Relaxed structures from a DFT study of Mn on Zr's site in HfZrO4 (Cmmm)

They can include metastable forms and reference structures, such as a clean host or a free molecule. Learned potentials proposed many of the starting structures, and made any amorphous part.

A periodic cell (Hf12MnO48Zr11, charge +1, net moment 2 μB), relaxed in HSE06 with forces of up to 0.22 eV/Å left:
72
Lattice="6.855 -6.8707 0 -6.855 -6.8707 0 0 0 -9.7154" pbc="T T T"
O 1.358 -10.346 -9.701
Hf -6.824 -6.888 -9.7
Hf -0.025 -6.889 -9.701
O -1.353 -3.475 -9.7
O -4.693 -6.902 -9.567
O -2.161 -6.904 -9.561
O -0.012 -12.422 -8.099
Zr -0.01 -10.319 -8.1
O 3.429 -9.016 -8.101
O -3.426 -8.859 -8.1
O 0.03 -8.22 -8.099
Mn -3.425 -6.989 -8.101
Zr 3.43 -6.827 -8.103
O 0.015 -5.552 -8.099
O -3.425 -4.995 -8.101
O 3.429 -4.708 -8.099
Zr 0.013 -3.449 -8.098
O -0.027 -1.35 -8.1
O -4.692 -6.904 -6.635
O -2.159 -6.902 -6.633
O -1.333 -10.298 -6.476
O 1.358 -10.346 -6.499
Hf -3.425 -10.246 -6.478
Hf -6.826 -6.889 -6.499
Hf -0.027 -6.888 -6.498
O 2.094 -6.871 -6.481
O 4.766 -6.871 -6.482
O -1.355 -3.475 -6.498
O 1.337 -3.428 -6.476
Hf 3.43 -10.199 -6.407
O 0.053 -12.429 -4.877
Zr 0.006 -10.322 -4.863
O -3.427 -8.948 -4.853
O -0.029 -8.211 -4.87
Zr -3.427 -6.855 -4.913
Zr 3.428 -6.807 -4.856
O -0.048 -5.558 -4.876
O -3.427 -4.756 -4.873
O 3.43 -4.728 -4.879
Zr 0.001 -3.452 -4.864
O 0.034 -1.34 -4.871
O 3.43 -8.965 -4.848
Hf -3.426 -10.277 -3.243
O -1.328 -10.336 -3.242
O 1.341 -10.3 -3.242
Hf -6.83 -6.886 -3.242
O -4.739 -6.858 -3.239
O -2.114 -6.858 -3.244
Hf -0.023 -6.886 -3.241
O 2.089 -6.84 -3.243
O 4.769 -6.841 -3.239
Hf -3.426 -3.475 -3.239
O 1.331 -3.466 -3.242
O -1.338 -3.428 -3.243
O 0.051 -12.429 -1.607
Zr 0.003 -10.322 -1.621
O 3.429 -8.963 -1.635
O -3.424 -8.949 -1.631
O -0.032 -8.211 -1.613
Zr -3.426 -6.855 -1.574
Zr 3.43 -6.806 -1.625
O -0.051 -5.558 -1.607
O -3.424 -4.758 -1.611
O 3.429 -4.727 -1.606
Zr -0.003 -3.451 -1.621
O 0.033 -1.34 -1.613
Hf 3.428 -10.198 -0.081
O -1.333 -10.299 -0.008
Hf -3.427 -10.246 -0.005
O 2.09 -6.87 -0.002
O 4.766 -6.87 -0.004
O 1.336 -3.428 -0.008

A periodic cell (Hf12MnO48Zr11, charge +3), relaxed in DD-RSH-CAM with forces of up to 0.26 eV/Å left:
72
Lattice="6.855 -6.8707 0 -6.855 -6.8707 0 0 0 -9.7154" pbc="T T T"
Hf -0.003 -13.731 -9.699
O -1.353 -10.288 -9.712
O 1.344 -10.328 -9.705
O 2.102 -6.865 -9.714
Hf 0.038 -6.846 -9.696
O -1.346 -3.459 -9.696
O -4.658 -6.875 -9.508
O -2.207 -6.798 -9.452
O -0.044 -12.4 -8.107
Zr -0.015 -10.297 -8.101
O 3.429 -9.042 -8.099
O -3.425 -8.671 -8.101
O 0.005 -8.19 -8.105
Mn -3.428 -7.05 -8.098
Zr 3.429 -6.882 -8.099
O 0.047 -5.529 -8.092
O -3.425 -5.047 -8.101
O 3.429 -4.707 -8.101
Zr 0.018 -3.426 -8.099
O -0.003 -1.32 -8.095
O -2.195 -6.876 -6.691
O -4.645 -6.801 -6.746
O -1.343 -10.298 -6.481
O 1.35 -10.331 -6.504
Hf 0.006 -6.86 -6.5
O 2.097 -6.868 -6.483
O 4.757 -6.864 -6.486
Hf 6.82 -6.846 -6.503
O -1.34 -3.457 -6.495
O 1.357 -3.417 -6.487
Hf 3.435 -10.284 -6.44
Hf 3.436 -3.537 -6.399
O 0.056 -12.416 -4.873
Zr 0.011 -10.301 -4.858
O -3.433 -8.961 -4.895
O 3.426 -9.004 -4.874
O -0.042 -8.188 -4.882
Zr -3.398 -6.859 -4.878
O -0.048 -5.548 -4.871
O -3.428 -4.788 -4.87
Zr 0.01 -3.434 -4.86
O 0.062 -1.311 -4.894
Zr 3.408 -6.896 -4.849
O 3.427 -4.759 -4.839
O -1.33 -10.301 -3.245
O 1.334 -10.283 -3.237
Hf -3.426 -10.23 -3.239
Hf -6.839 -6.877 -3.246
O -4.719 -6.879 -3.234
O -2.133 -6.879 -3.25
Hf -0.014 -6.877 -3.238
O 2.096 -6.893 -3.241
O 4.761 -6.893 -3.243
Hf -3.426 -3.466 -3.244
O -1.33 -3.412 -3.247
O 1.334 -3.43 -3.239
O 0.051 -12.418 -1.613
Zr -0.007 -10.305 -1.624
O -3.418 -8.958 -1.588
O 3.433 -9.005 -1.612
O -0.059 -8.182 -1.59
Zr -3.455 -6.858 -1.605
Zr 3.449 -6.897 -1.636
O -0.053 -5.545 -1.611
O -3.424 -4.787 -1.614
O 3.431 -4.761 -1.644
Zr -0.006 -3.43 -1.625
O 0.045 -1.317 -1.602
Hf 3.423 -3.537 -0.087
Hf 3.424 -10.284 -0.044
O 4.76 -6.869 -0.001
O 1.347 -3.427 -0.002

A periodic cell (Hf12MnO48Zr11, charge +3, net moment 2 μB), relaxed in DD-RSH-CAM with forces of up to 0.27 eV/Å left:
72
Lattice="6.855 -6.8707 0 -6.855 -6.8707 0 0 0 -9.7154" pbc="T T T"
O -1.333 -10.296 -9.713
O 1.361 -10.338 -9.7
Hf -6.815 -6.886 -9.682
O 4.792 -6.861 -9.706
O -1.355 -3.459 -9.706
O -4.647 -6.902 -9.554
O -2.132 -6.945 -9.514
O 0.01 -12.432 -8.069
Zr -0.005 -10.315 -8.097
O 3.43 -9.001 -8.1
O -3.446 -8.821 -8.084
O 0.036 -8.207 -8.127
Mn -3.412 -7.035 -8.112
Zr 3.438 -6.838 -8.099
O -0.005 -5.562 -8.132
O -3.423 -5.01 -8.101
O 3.43 -4.709 -8.098
Zr 0.004 -3.445 -8.099
O -0.032 -1.338 -8.076
O -4.719 -6.956 -6.682
O -2.193 -6.904 -6.658
Hf -3.426 -10.294 -6.452
O -1.333 -10.301 -6.48
O 1.354 -10.326 -6.492
Hf -0.027 -6.887 -6.517
O 2.074 -6.862 -6.496
O 4.696 -6.867 -6.462
Hf 6.684 -6.887 -6.478
O -1.363 -3.467 -6.498
O 1.329 -3.436 -6.481
Hf 3.42 -10.183 -6.4
O 0.034 -12.433 -4.895
Zr 0.001 -10.312 -4.858
O -3.43 -8.921 -4.875
O -0.055 -8.19 -4.867
O -0.081 -5.577 -4.875
O -3.433 -4.776 -4.897
O 3.415 -4.721 -4.861
Zr -0.001 -3.46 -4.862
O 0.006 -1.336 -4.885
O 3.414 -8.958 -4.832
Zr -3.229 -6.854 -4.835
Zr 3.334 -6.814 -4.841
O -4.732 -6.858 -3.313
O 4.762 -6.837 -3.272
Hf -0.002 -0.009 -3.263
Hf -3.427 -10.253 -3.241
O -1.328 -10.322 -3.239
O 1.337 -10.306 -3.239
O -2.124 -6.857 -3.183
Hf 0.003 -6.879 -3.222
O 2.097 -6.839 -3.21
Hf -3.428 -3.48 -3.242
O 1.329 -3.45 -3.243
O -1.338 -3.438 -3.242
O 3.443 -8.958 -1.651
Zr -3.627 -6.851 -1.671
O 0.085 -12.446 -1.609
Zr 0 -10.328 -1.62
O -3.418 -8.92 -1.602
O -0.009 -8.202 -1.595
Zr 3.527 -6.816 -1.643
O -0.028 -5.563 -1.589
O -3.422 -4.776 -1.59
O 3.44 -4.72 -1.616
Zr -0.003 -3.442 -1.625
O 0.061 -1.319 -1.618
Hf 3.433 -10.184 -0.083
Hf -3.433 -10.298 -0.027
Hf 0.193 -6.883 -0.005
O 2.172 -6.866 -0.019
O 1.332 -3.432 -0.003

A periodic cell (Hf12MnO48Zr11, charge +2, net moment 1 μB), relaxed in DD-RSH-CAM with forces of up to 0.11 eV/Å left:
72
Lattice="6.855 -6.8707 0 -6.855 -6.8707 0 0 0 -9.7154" pbc="T T T"
O -1.353 -10.283 -9.703
O 1.352 -10.331 -9.702
Hf -6.838 -6.872 -9.695
Hf -0.02 -6.872 -9.696
O -1.353 -3.46 -9.702
O 1.352 -3.413 -9.703
O -4.683 -6.873 -9.548
O -2.173 -6.873 -9.549
O -0.021 -12.407 -8.098
Zr -0.002 -10.307 -8.098
O 3.427 -9.021 -8.098
O -3.429 -8.785 -8.098
O 0.019 -8.207 -8.098
Mn -3.43 -6.873 -8.096
Zr 3.426 -6.873 -8.098
O 0.019 -5.537 -8.098
O -3.429 -4.947 -8.098
O 3.427 -4.716 -8.098
Zr 0.001 -3.436 -8.098
O -0.021 -1.336 -8.098
O -4.682 -6.873 -6.651
O -2.173 -6.873 -6.646
O -1.353 -10.283 -6.493
O 1.352 -10.331 -6.494
Hf -6.837 -6.872 -6.501
Hf -0.02 -6.872 -6.501
O 2.099 -6.872 -6.478
O 4.756 -6.871 -6.478
O -1.353 -3.46 -6.494
O 1.352 -3.413 -6.493
Hf 3.427 -10.205 -6.392
Hf 3.427 -3.542 -6.391
O 0.039 -12.419 -4.875
Zr 0 -10.307 -4.86
O -3.429 -8.974 -4.882
O -0.038 -8.196 -4.875
Zr -3.424 -6.873 -4.906
O -0.039 -5.548 -4.875
O -3.429 -4.769 -4.883
Zr 0 -3.437 -4.86
O 0.038 -1.325 -4.875
O 3.427 -8.985 -4.83
Zr 3.428 -6.873 -4.848
O 3.427 -4.759 -4.829
O -1.328 -10.31 -3.24
O 1.327 -10.305 -3.24
Hf -3.428 -10.23 -3.24
Hf -6.834 -6.871 -3.241
O -4.731 -6.872 -3.239
O -2.125 -6.872 -3.241
Hf -0.02 -6.871 -3.24
O 2.092 -6.872 -3.241
O 4.762 -6.872 -3.24
Hf -3.428 -3.515 -3.241
O -1.329 -3.434 -3.24
O 1.327 -3.439 -3.24
O 3.427 -8.985 -1.651
O 3.427 -4.759 -1.651
O 0.038 -12.419 -1.605
Zr -0.002 -10.308 -1.621
O -3.428 -8.974 -1.599
O -0.038 -8.196 -1.606
Zr -3.429 -6.873 -1.571
Zr 3.428 -6.873 -1.633
O -0.039 -5.548 -1.606
O -3.428 -4.769 -1.598
Zr -0.001 -3.436 -1.621
O 0.037 -1.325 -1.606
Hf 3.427 -10.205 -0.087
Hf 3.427 -3.542 -0.089
O 2.099 -6.872 -0.003
O 4.755 -6.872 -0.003

A periodic cell (Hf12MnO48Zr11, net moment 3 μB), relaxed in DD-RSH-CAM with forces of up to 0.19 eV/Å left:
72
Lattice="6.855 -6.8707 0 -6.855 -6.8707 0 0 0 -9.7154" pbc="T T T"
Hf -3.426 -10.251 -9.711
Hf -6.82 -6.873 -9.697
Hf -0.033 -6.872 -9.697
O 2.092 -6.871 -9.713
O 4.766 -6.871 -9.713
Hf -3.426 -3.498 -9.707
O -4.69 -6.876 -9.583
O -2.162 -6.876 -9.582
O -0.016 -12.41 -8.1
Zr 0.002 -10.308 -8.099
O 3.429 -9.026 -8.1
O -3.426 -8.845 -8.1
O 0.022 -8.205 -8.1
Mn -3.427 -6.883 -8.099
Zr 3.429 -6.874 -8.099
O 0.02 -5.54 -8.1
O -3.426 -4.886 -8.1
O 3.429 -4.712 -8.1
Zr 0.002 -3.436 -8.099
O -0.018 -1.334 -8.1
O -4.69 -6.876 -6.618
O -2.161 -6.876 -6.615
Hf -3.426 -10.251 -6.488
O -1.328 -10.29 -6.48
O 1.331 -10.322 -6.48
Hf -6.82 -6.873 -6.503
Hf -0.032 -6.872 -6.502
O 2.091 -6.871 -6.487
O 4.767 -6.871 -6.487
Hf -3.426 -3.498 -6.492
O -1.328 -3.452 -6.48
O 1.331 -3.42 -6.481
O 0.043 -12.421 -4.874
Zr 0.002 -10.307 -4.865
O -3.427 -8.964 -4.851
O 3.429 -8.995 -4.878
O -0.036 -8.193 -4.872
Zr -3.425 -6.873 -4.899
Zr 3.43 -6.875 -4.873
O -0.038 -5.55 -4.873
O -3.427 -4.781 -4.853
O 3.429 -4.747 -4.882
Zr 0.002 -3.436 -4.865
O 0.041 -1.322 -4.872
O -1.326 -10.331 -3.242
O 1.329 -10.285 -3.242
Hf 3.429 -10.292 -3.242
Hf -6.835 -6.871 -3.243
O -4.744 -6.872 -3.241
O -2.107 -6.872 -3.243
Hf -0.016 -6.871 -3.242
O 2.097 -6.87 -3.242
O 4.762 -6.87 -3.242
O 1.329 -3.46 -3.242
Hf 3.429 -3.452 -3.243
O -1.326 -3.414 -3.242
O 0.041 -12.422 -1.611
Zr 0.002 -10.307 -1.62
O -3.425 -8.964 -1.633
O 3.429 -8.995 -1.606
O -0.037 -8.193 -1.612
Zr -3.427 -6.873 -1.583
Zr 3.429 -6.875 -1.612
O -0.039 -5.55 -1.611
O -3.425 -4.781 -1.63
O 3.429 -4.747 -1.602
Zr 0.001 -3.436 -1.62
O 0.039 -1.322 -1.612
O -1.328 -10.29 -0.003
O 1.33 -10.323 -0.004
O -1.328 -3.452 -0.004
O 1.331 -3.42 -0.004

A periodic cell (Hf12MnO48Zr11, charge -1, net moment 4 μB), relaxed in DD-RSH-CAM with forces of up to 0.13 eV/Å left:
72
Lattice="6.855 -6.8707 0 -6.855 -6.8707 0 0 0 -9.7154" pbc="T T T"
Hf -3.426 -10.281 -9.695
Hf -6.807 -6.872 -9.705
Hf -0.046 -6.872 -9.703
Hf -3.426 -3.463 -9.696
O -4.72 -6.872 -9.636
O -2.136 -6.873 -9.628
O -0.009 -12.409 -8.1
Zr 0.002 -10.308 -8.099
O -3.426 -9.045 -8.1
O 3.429 -8.965 -8.1
O 0.012 -8.206 -8.099
Mn -3.426 -6.873 -8.099
Zr 3.429 -6.872 -8.099
O 0.012 -5.538 -8.099
O 3.429 -4.779 -8.1
O -3.426 -4.698 -8.1
Zr 0.002 -3.436 -8.099
O -0.009 -1.335 -8.1
O -4.716 -6.872 -6.571
O -2.131 -6.872 -6.563
Hf -3.426 -10.281 -6.503
O -1.321 -10.316 -6.476
O 1.325 -10.298 -6.476
Hf -6.806 -6.872 -6.497
Hf -0.045 -6.872 -6.494
O 2.087 -6.872 -6.478
O 4.773 -6.872 -6.478
Hf -3.426 -3.463 -6.503
O -1.321 -3.428 -6.476
O 1.325 -3.446 -6.476
O 0.034 -12.418 -4.868
Zr 0.002 -10.308 -4.865
O -3.427 -8.979 -4.862
O 3.429 -8.975 -4.851
O -0.028 -8.198 -4.866
Zr -3.425 -6.873 -4.922
Zr 3.43 -6.872 -4.868
O -0.028 -5.546 -4.866
O -3.427 -4.765 -4.862
O 3.429 -4.768 -4.852
Zr 0.002 -3.436 -4.865
O 0.033 -1.326 -4.867
O -1.324 -10.319 -3.243
O 1.328 -10.296 -3.242
Hf 3.429 -10.296 -3.242
Hf -6.828 -6.872 -3.243
O -4.748 -6.872 -3.241
O -2.104 -6.872 -3.243
Hf -0.024 -6.872 -3.242
O 2.088 -6.872 -3.242
O 4.77 -6.872 -3.242
O -1.324 -3.425 -3.243
O 1.328 -3.449 -3.242
Hf 3.429 -3.448 -3.242
O 0.032 -12.418 -1.618
Zr 0.001 -10.308 -1.62
O -3.425 -8.979 -1.622
O 3.428 -8.976 -1.633
O -0.03 -8.197 -1.617
Zr -3.427 -6.872 -1.563
Zr 3.429 -6.872 -1.617
O -0.031 -5.547 -1.617
O -3.425 -4.765 -1.622
O 3.429 -4.768 -1.632
Zr 0.001 -3.436 -1.62
O 0.031 -1.326 -1.618
O -1.321 -10.317 -0.008
O 1.324 -10.298 -0.008
O 2.086 -6.872 -0.006
O 4.771 -6.872 -0.006
O -1.321 -3.427 -0.008
O 1.324 -3.446 -0.008

A periodic cell (Hf12MnO48Zr11, charge -2, net moment 5 μB), relaxed in DD-RSH-CAM with forces of up to 0.17 eV/Å left:
72
Lattice="6.855 -6.8707 0 -6.855 -6.8707 0 0 0 -9.7154" pbc="T T T"
Hf -3.426 -10.282 -9.698
Hf -3.426 -3.462 -9.698
O -0.002 -12.411 -8.1
Zr 0.002 -10.307 -8.1
O -3.426 -9.054 -8.1
O 3.429 -8.966 -8.1
O 0.005 -8.204 -8.099
Mn -3.426 -6.872 -8.1
Zr 3.429 -6.872 -8.1
O 0.005 -5.54 -8.1
O 3.429 -4.778 -8.1
O -3.426 -4.69 -8.1
Zr 0.001 -3.437 -8.1
O -0.002 -1.333 -8.1
Hf -3.426 -10.282 -6.502
O -1.32 -10.304 -6.478
O 1.323 -10.311 -6.478
Hf -6.819 -6.872 -6.477
Hf -0.033 -6.872 -6.477
O 2.106 -6.872 -6.477
O 4.752 -6.872 -6.478
Hf -3.426 -3.462 -6.502
O -1.32 -3.44 -6.478
O 1.323 -3.433 -6.478
O -4.818 -6.872 -6.367
O -2.034 -6.872 -6.368
O -0.03 -12.405 -4.851
Zr 0.001 -10.307 -4.859
O -3.426 -8.998 -4.856
O 3.429 -8.975 -4.855
O 0.032 -8.21 -4.852
Zr -3.426 -6.872 -4.9
Zr 3.429 -6.872 -4.865
O 0.032 -5.534 -4.852
O 3.429 -4.769 -4.855
O -3.426 -4.746 -4.856
Zr 0.001 -3.437 -4.859
O -0.03 -1.339 -4.851
O -1.326 -10.296 -3.242
O 1.33 -10.319 -3.242
Hf 3.429 -10.292 -3.242
Hf -6.84 -6.872 -3.241
O -4.777 -6.872 -3.242
O -2.075 -6.872 -3.242
Hf -0.012 -6.872 -3.242
O 2.099 -6.872 -3.242
O 4.759 -6.872 -3.242
Hf 3.429 -3.452 -3.242
O -1.326 -3.448 -3.242
O 1.33 -3.425 -3.242
O -0.029 -12.404 -1.632
Zr 0.002 -10.307 -1.624
O -3.426 -8.997 -1.628
O 3.429 -8.975 -1.629
O 0.033 -8.21 -1.633
Zr -3.426 -6.872 -1.584
Zr 3.429 -6.872 -1.618
O 0.033 -5.534 -1.632
O 3.429 -4.769 -1.629
O -3.426 -4.747 -1.628
Zr 0.002 -3.437 -1.624
O -0.029 -1.34 -1.632
O -4.817 -6.872 -0.115
O -2.034 -6.872 -0.116
O -1.321 -10.304 -0.006
O 1.324 -10.311 -0.006
Hf -6.818 -6.872 -0.008
Hf -0.033 -6.872 -0.007
O 2.106 -6.872 -0.007
O 4.752 -6.872 -0.006
O -1.32 -3.44 -0.006
O 1.324 -3.433 -0.006

A periodic cell (Hf12MnO48Zr11, charge -3), relaxed in DD-RSH-CAM with forces of up to 0.20 eV/Å left:
72
Lattice="6.855 -6.8707 0 -6.855 -6.8707 0 0 0 -9.7154" pbc="T T T"
Hf -3.432 -10.245 -9.695
Hf -3.432 -3.499 -9.695
O -0.049 -12.403 -8.113
Zr -0.004 -10.307 -8.109
O -3.432 -9.042 -8.104
O 3.423 -8.972 -8.11
O 0.04 -8.212 -8.113
Zr 3.423 -6.872 -8.122
O 0.04 -5.532 -8.113
O 3.423 -4.773 -8.11
O -3.432 -4.702 -8.104
Zr -0.004 -3.437 -8.109
O -0.049 -1.341 -8.113
Mn -3.432 -6.872 -7.902
O -1.324 -10.302 -6.486
O 1.315 -10.312 -6.486
Hf -3.432 -10.247 -6.516
Hf -0.002 -6.872 -6.494
O 2.112 -6.872 -6.486
O 4.734 -6.872 -6.486
Hf 6.848 -6.872 -6.495
Hf -3.432 -3.497 -6.516
O -1.324 -3.442 -6.486
O 1.314 -3.432 -6.485
O -4.901 -6.872 -6.38
O -1.964 -6.872 -6.38
Zr -3.432 -6.872 -5.037
O -0.063 -12.401 -4.858
Zr -0.006 -10.308 -4.868
O -3.432 -8.998 -4.864
O 3.423 -8.978 -4.861
O 0.053 -8.214 -4.858
Zr 3.423 -6.872 -4.861
O 0.053 -5.53 -4.859
O 3.423 -4.766 -4.861
O -3.432 -4.746 -4.864
Zr -0.006 -3.436 -4.868
O -0.063 -1.343 -4.858
O -1.332 -10.283 -3.25
O 1.323 -10.332 -3.251
Hf -6.806 -6.872 -3.252
O -4.779 -6.872 -3.252
O -2.085 -6.872 -3.252
Hf -0.058 -6.872 -3.252
O -1.332 -3.461 -3.25
O 1.323 -3.412 -3.251
Hf 3.423 -10.298 -3.249
O 2.094 -6.872 -3.25
O 4.752 -6.872 -3.25
Hf 3.423 -3.446 -3.249
O -0.048 -12.401 -1.643
Zr -0.004 -10.307 -1.633
O -3.432 -8.997 -1.64
O 3.423 -8.982 -1.638
O 0.04 -8.214 -1.643
Zr -3.432 -6.872 -1.553
Zr 3.423 -6.872 -1.631
O 0.04 -5.53 -1.643
O 3.423 -4.762 -1.638
O -3.432 -4.747 -1.64
Zr -0.004 -3.437 -1.633
O -0.048 -1.343 -1.643
O -4.839 -6.872 -0.122
O -2.024 -6.872 -0.125
O -1.325 -10.294 -0.017
O 1.316 -10.321 -0.016
Hf -6.8 -6.872 -0.01
Hf -0.064 -6.872 -0.01
O 2.102 -6.872 -0.018
O 4.744 -6.872 -0.018
O -1.325 -3.45 -0.017
O 1.316 -3.423 -0.017

A periodic cell (Hf12MnO48Zr11, charge +3, net moment 2 μB), relaxed in DD-RSH-CAM with forces of up to 0.15 eV/Å left:
72
Lattice="6.855 -6.8707 0 -6.855 -6.8707 0 0 0 -9.7154" pbc="T T T"
Hf 0.133 -6.872 -9.702
O 2.123 -6.872 -9.703
O -4.72 -6.872 -9.486
O -2.173 -6.872 -9.501
O -0.029 -12.422 -8.119
Zr -0.002 -10.31 -8.101
O 3.442 -9.02 -8.094
O -3.409 -8.754 -8.12
O 0.015 -8.188 -8.097
Zr 3.479 -6.879 -8.084
O 0.015 -5.555 -8.097
O -3.415 -4.973 -8.111
O 3.442 -4.715 -8.094
Zr -0.002 -3.433 -8.101
O -0.03 -1.321 -8.12
Mn -3.505 -6.879 -8.024
O -2.174 -6.873 -6.661
O -4.694 -6.874 -6.636
Hf -3.427 -10.292 -6.466
O -1.332 -10.287 -6.481
O 1.34 -10.324 -6.489
Hf 0.164 -6.871 -6.492
O 2.149 -6.872 -6.486
O 4.776 -6.872 -6.475
Hf 6.847 -6.871 -6.51
Hf -3.427 -3.468 -6.476
O -1.333 -3.455 -6.48
O 1.34 -3.416 -6.49
O 0.069 -12.435 -4.871
Zr 0.009 -10.31 -4.866
O 3.435 -9.004 -4.87
O -3.42 -8.929 -4.874
O -0.019 -8.185 -4.89
Zr 3.463 -6.881 -4.853
O -0.021 -5.558 -4.892
O -3.42 -4.814 -4.877
O 3.435 -4.74 -4.873
Zr 0.008 -3.431 -4.866
O 0.07 -1.308 -4.869
Zr -3.617 -6.874 -4.848
O -2.143 -6.871 -3.31
Hf -0.007 -6.869 -3.263
O 2.089 -6.871 -3.257
O -1.326 -10.316 -3.244
O 1.342 -10.303 -3.238
O -4.754 -6.871 -3.198
O 4.748 -6.87 -3.233
Hf 6.814 -6.869 -3.234
Hf -3.418 -3.431 -3.245
O -1.326 -3.43 -3.244
O 1.341 -3.444 -3.238
Hf 3.437 -3.446 -3.243
Zr -3.347 -6.874 -1.751
O 0.032 -12.429 -1.601
Zr 0.005 -10.306 -1.619
O 3.423 -9.002 -1.613
O -3.414 -8.917 -1.588
O -0.059 -8.176 -1.607
Zr 3.382 -6.879 -1.648
O -0.061 -5.567 -1.605
O -3.413 -4.828 -1.582
O 3.423 -4.741 -1.611
Zr 0.004 -3.436 -1.619
O 0.029 -1.314 -1.603
Hf -3.422 -10.297 -0.008
O -1.331 -10.291 -0.002
O 1.34 -10.315 0
O 4.714 -6.871 -0.021
Hf 6.696 -6.872 -0.003
Hf -3.422 -3.455 -0.002
O -1.332 -3.451 -0.002
O 1.34 -3.426 0

A periodic cell (Hf12MnO48Zr11, charge -3, net moment 4 μB), relaxed in DD-RSH-CAM with forces of up to 0.13 eV/Å left:
72
Lattice="6.855 -6.8707 0 -6.855 -6.8707 0 0 0 -9.7154" pbc="T T T"
Hf -3.426 -10.28 -9.697
Hf -3.426 -3.464 -9.697
O 0 -12.417 -8.1
Zr 0.002 -10.307 -8.1
O -3.426 -9.052 -8.1
O 3.429 -8.965 -8.1
O 0.004 -8.198 -8.1
Mn -3.426 -6.872 -8.099
Zr 3.429 -6.872 -8.1
O 0.003 -5.546 -8.1
O 3.429 -4.78 -8.1
O -3.426 -4.692 -8.1
Zr 0.001 -3.437 -8.1
O 0 -1.327 -8.1
Hf -3.426 -10.281 -6.503
O -1.327 -10.304 -6.477
O 1.331 -10.31 -6.476
Hf -6.819 -6.872 -6.479
Hf -0.033 -6.872 -6.478
O 2.112 -6.872 -6.478
O 4.746 -6.872 -6.477
Hf -3.426 -3.464 -6.502
O -1.327 -3.44 -6.478
O 1.331 -3.435 -6.476
O -4.81 -6.872 -6.372
O -2.041 -6.872 -6.366
O -0.027 -12.412 -4.853
Zr 0.002 -10.308 -4.861
O -3.428 -8.998 -4.855
O 3.429 -8.973 -4.855
O 0.033 -8.202 -4.851
Zr -3.43 -6.872 -4.901
Zr 3.428 -6.872 -4.864
O 0.033 -5.541 -4.851
O 3.429 -4.77 -4.856
O -3.428 -4.746 -4.855
Zr 0.002 -3.437 -4.861
O -0.027 -1.333 -4.853
O -1.332 -10.299 -3.243
O 1.335 -10.316 -3.24
Hf 3.429 -10.292 -3.242
Hf -6.841 -6.872 -3.243
O -4.771 -6.872 -3.239
O -2.081 -6.872 -3.245
Hf -0.011 -6.872 -3.241
O 2.105 -6.872 -3.242
O 4.753 -6.872 -3.242
Hf 3.429 -3.453 -3.242
O -1.332 -3.445 -3.243
O 1.335 -3.428 -3.241
O -0.03 -12.412 -1.633
Zr 0.001 -10.307 -1.623
O -3.424 -8.998 -1.629
O 3.429 -8.973 -1.629
O 0.031 -8.203 -1.631
Zr -3.422 -6.872 -1.583
Zr 3.43 -6.872 -1.619
O 0.03 -5.541 -1.631
O 3.429 -4.771 -1.628
O -3.424 -4.747 -1.629
Zr 0.001 -3.437 -1.623
O -0.029 -1.332 -1.633
O -4.811 -6.872 -0.118
O -2.041 -6.872 -0.112
O -1.328 -10.305 -0.008
O 1.331 -10.311 -0.007
Hf -6.818 -6.872 -0.006
Hf -0.033 -6.872 -0.005
O 2.111 -6.872 -0.007
O 4.747 -6.872 -0.006
O -1.327 -3.438 -0.008
O 1.33 -3.433 -0.007

A periodic cell (Hf12MnO48Zr11, charge +1, net moment 2 μB), relaxed in DD-RSH-CAM with forces of up to 0.12 eV/Å left:
72
Lattice="6.855 -6.8707 0 -6.855 -6.8707 0 0 0 -9.7154" pbc="T T T"
O 1.355 -10.336 -9.701
Hf -6.824 -6.888 -9.697
Hf -0.029 -6.888 -9.697
O -1.352 -3.466 -9.701
O -4.686 -6.913 -9.566
O -2.166 -6.913 -9.564
O -0.008 -12.42 -8.1
Zr -0.012 -10.315 -8.1
O 3.429 -9.006 -8.1
O -3.426 -8.868 -8.099
O 0.032 -8.218 -8.1
Mn -3.427 -7.018 -8.099
Zr 3.429 -6.832 -8.099
O 0.011 -5.549 -8.1
O -3.426 -4.957 -8.099
O 3.429 -4.703 -8.1
Zr 0.016 -3.444 -8.1
O -0.028 -1.347 -8.1
O -4.685 -6.913 -6.636
O -2.165 -6.913 -6.632
Hf -3.426 -10.259 -6.471
O -1.327 -10.299 -6.478
O 1.355 -10.336 -6.499
Hf -6.823 -6.888 -6.503
Hf -0.028 -6.888 -6.503
O 2.096 -6.871 -6.482
O 4.763 -6.871 -6.482
O -1.352 -3.466 -6.498
O 1.33 -3.429 -6.478
Hf 3.429 -10.2 -6.404
O 0.053 -12.432 -4.879
Zr 0.002 -10.321 -4.864
O -3.427 -8.951 -4.854
O -0.024 -8.207 -4.87
Zr -3.423 -6.861 -4.91
Zr 3.429 -6.813 -4.862
O -0.049 -5.561 -4.879
O -3.427 -4.753 -4.88
O 3.429 -4.724 -4.873
Zr 0.003 -3.451 -4.864
O 0.029 -1.336 -4.87
O 3.429 -8.963 -4.84
Hf -3.426 -10.278 -3.242
O -1.321 -10.329 -3.243
O 1.334 -10.305 -3.241
Hf -6.832 -6.879 -3.242
O -4.736 -6.859 -3.24
O -2.116 -6.859 -3.244
Hf -0.019 -6.879 -3.242
O 2.096 -6.841 -3.242
O 4.763 -6.841 -3.242
Hf -3.426 -3.476 -3.242
O 1.324 -3.458 -3.242
O -1.331 -3.434 -3.243
O 0.052 -12.432 -1.605
Zr 0 -10.322 -1.62
O -3.425 -8.95 -1.63
O 3.429 -8.964 -1.644
O -0.025 -8.207 -1.614
Zr -3.427 -6.861 -1.573
Zr 3.429 -6.814 -1.622
O -0.05 -5.561 -1.605
O -3.425 -4.753 -1.604
O 3.429 -4.724 -1.61
Zr 0.002 -3.451 -1.62
O 0.027 -1.336 -1.614
Hf 3.429 -10.2 -0.08
Hf -3.426 -10.259 -0.013
O -1.327 -10.299 -0.006
O 2.095 -6.871 -0.002
O 4.762 -6.871 -0.002
O 1.33 -3.428 -0.006
